1. Mn1 Ni1 O6 Ti2 [R3]: r2SCAN+U formation energy -2.66 eV/atom
2. Cu3 F1 S1 [P31c]: HSE06+D3 volume 14.1 Å³/atom
3. Mg2 O8 Sn3 [P6_3mc]: r²SCAN density 5.61 g/cm³, energy above competing phases 67 meV/atom, cohesive energy 4.91 eV/atom
4. FeSi3 [Pm-3m]: r²SCAN magnetic moment 0.00 μB/atom
5. Ga1 Mn4 Ni1 Rh1 Si1 [Pmm2]: r²SCAN magnetic moment 0.19 μB/atom
6. Mo1 O1 [P-1]: r²SCAN volume 12.1 Å³/atom
7. Al2 B2 Ba1 O7 [R32]: HSE06 calculated band gap 6.41 eV [observed: optical gap = 6.19 eV]
8. Rh2 V1 [Immm]: r²SCAN magnetic moment 0.00 μB/atom
9. N1 O2 Y1 Zr1 [Ibca]: r²SCAN volume 14.0 Å³/atom
10. Ba2 Ni1 O6 Sb1 [R-3m]: r²SCAN formation energy -2.18 eV/atom
11. Ca8Ti7SiO24 [P-1], (-113) surface: r²SCAN surface energy 1.16 J/m2
12. Mo1 O2 Sc1 [P2_1/m], spin polarisation off: r²SCAN formation energy -2.60 eV/atom
13. Te5 Ti4 [C2/m]: r2SCAN+rVV10 density 6.28 g/cm³, energy above competing phases 14 meV/atom, cohesive energy 4.43 eV/atom, states at Fermi level 0.41 per eV per atom
14. La1 O2 Zr1 [P-3m1]: r²SCAN density 6.50 g/cm³, energy above competing phases 297 meV/atom, cohesive energy 6.58 eV/atom, states at Fermi level 0.18 per eV per atom
15. L10 NiPt: r²SCAN Young's modulus 262 GPa
16. F3 La1 [P6_3/m]: r²SCAN density 4.93 g/cm³, energy above competing phases 46 meV/atom, cohesive energy 6.10 eV/atom [observed: F3 La1 (P-3c1): density = 5.9 g/cm³ (293 K), cohesive energy = 6.13 eV per atom (heats of formation)]
17. Cu1 F8 W1 [P-1]: r2SCAN+rVV10 largest atomic moment 0.74 μB, magnetisation 0.00 T, lead of parallel spins over the best other order -37 meV per magnetic atom
18. BaCa2MnPHF4 [P4/nmm], (102) surface: r²SCAN surface energy 0.68 J/m2
19. Ag1 Br4 F24 Na1 Nb4 [P-1]: rev-vdW-DF2 magnetic moment 0.00 μB/atom
20. Ba1 Ir1 O5 [P-1]: r²SCAN formation energy -1.29 eV/atom
21. orthorhombic MnCoSi [Pnma]: r²SCAN largest atomic moment 3.37 μB, magnetisation 1.28 T, size of the spin polarisation at Fermi level 5 %, lead of parallel spins over the best other order 78 meV per magnetic atom [observed: ordered moment = 2.6 μB (TiNiSi type, for Mn)]
22. O4 Sc1 V1 [P2_1]: HSE06 calculated band gap 3.16 eV [observed: O4 Sc1 V1 (I41/amd): optical gap = 3.49 eV (77 K, lowest band of the luminescence excitation spectrum)]
23. Nb2 Sb1 Ti3 [P-3]: r²SCAN volume 18.0 Å³/atom
24. Bi1 Co1 Rh1 [P4/nmm]: r2SCAN+rVV10 magnetic moment 0.77 μB/atom
25. RhO [R-3m]: r²SCAN (remark: the magnetic order is undecided) magnetic moment 0.13 μB/atom
26. F7 Li1 Mn1 V1 [Cc]: r2SCAN+U density 2.90 g/cm³, energy above competing phases 23 meV/atom
27. Bi1 O2 [C2/c]: r²SCAN bulk modulus 79 GPa
28. Mn1 Mo1 N1 [P4/nmm]: r²SCAN largest atomic moment 2.96 μB, magnetisation 0.00 T, size of the spin polarisation at Fermi level 0.00 %, lead of parallel spins over the best other order -98 meV per magnetic atom
29. Cr3 Ge2 Tb3 Te2 [P4mm]: r²SCAN formation energy -0.77 eV/atom
30. Fe4 Na1 Sb12 [Cm]: r²SCAN largest atomic moment 2.32 μB, magnetisation 0.00 T, size of the spin polarisation at Fermi level 20 %, lead of parallel spins over the best other order -43 meV per magnetic atom [observed: Fe4 Na1 Sb12 (Im-3): ordered moment = 0.25 μB (for Fe)]
31. Cr2Nb13O15 [C2/m]: r²SCAN shear modulus 148 GPa, Young's modulus 370 GPa
32. Pb1 Pd9 [Cmmm]: r²SCAN bulk modulus 166 GPa